Calculated properties

- AgSbS2 in R3m: DFT-HSE06 calculated minimum vertical band gap 1.887 eV; vs experimental value: AgSbS2 (miargyrite, monoclinic, Cc): band gap 1.72 eV (powder, diffuse reflectance spectroscopy)
- fluorite MgF2: DFT-PBE calculated minimum vertical band gap 6.892 eV; vs experimental value: MgF2 (P42/mnm): band gap 12.0 eV
- epsilon-FeSi, at 8 GPa: DFT-PBE a-axis length 4.398 Å, ρ 6.552 g cm⁻³, average distance from each atom to its closest neighbor 2.258 Å, distance from iron to the closest atom in its first coordination shell 2.258 Å, distance from iron to the furthest atom in its first coordination sphere 2.698 Å, volumetric strain -3.306 %; vs experimental value: FeSi (B20 cubic chiral, P213) at ambient pressure: a = 4.486 Å (single crystal, 300 K, single-crystal X-ray diffraction); FeSi (cubic, P213) at ambient pressure: density 6.1 g/cm³ (298 K)
- CdSnO2 in P4mm, at 4.5 GPa: r²SCAN+rVV10 average volume per atom 15.1 Å³ per atom
- zinc-blende AlP: MS2 average volume per atom 20.5 Å³ per atom
- Al3As2Sb in Imm2, +2.25% shear strain between [100] and [001]: DFT (LDA) electron effective mass 0.33 m_e
- CuPt-ordered In0.5Ga0.5Sb, at 2 GPa: MACE-MPA-0 (machine-learned potential) average volume per atom 31.6 Å³ per atom
- zinc-blende CdTe: DFT-PBE polycrystalline Poisson's ratio ν (Hill average) 0.333, longitudinal sound speed in the polycrystalline material 3.117 km/s, isotropic aggregate VS 1.561 km/s, elastic-constant Debye temperature TD 157.3 K; vs experimental value: Poisson's ratio 0.41 (zincblende), longitudinal speed of sound 3.35 km/s (zincblende), transverse speed of sound 1.7 km/s (zincblende, 300 K), Debye temperature 163 K (zinc blende, from elastic constants)
- ordered MoSe1.75S0.25, two-dimensional structure: DFT-PBE hole effective mass (harmonic mean over directions) 0.636 m_e
- CsKNO8Br in I-4m2: DFT-PBE average volume per atom 18.6 Å³ per atom
- ordered W0.75Mo0.25O3 in P4, -3.6% biaxial strain in the (100) plane: DFT-PBEsol strain energy per atom 26.29 meV atom⁻¹, direction-averaged in-plane stress σip (positive for tension) -9.460 GPa
- NiCu3Al4 in P4/mmm, +1.5% biaxial strain in the (110) plane, other dimensions held: PET-OMat-S (machine-learned potential) strain energy per atom 4.992 meV atom⁻¹, direction-averaged in-plane stress σip (positive for tension) 3.981 GPa
- CaCuOSe in Pmmm: MACE-MPA-0 (machine-learned potential) (remark: without LO-TO splitting) ω_max(Γ) 364 1/cm
- WS2, two-dimensional structure, -1% biaxial strain in its plane: DFT-HSE06 calculated E_gap 2.56 eV
- VCrSi2 in P2_1: PET-OMat-S (machine-learned potential) lowest zone-center optical phonon frequency (negative if imaginary) 163.3 1/cm
- ordered SrHf0.5Zr0.5O3 in P4/mmm: DFT-r2SCAN (remark: doubtful: it includes the strain energy of another functional's geometry) formation energy per atom -3.66 eV per atom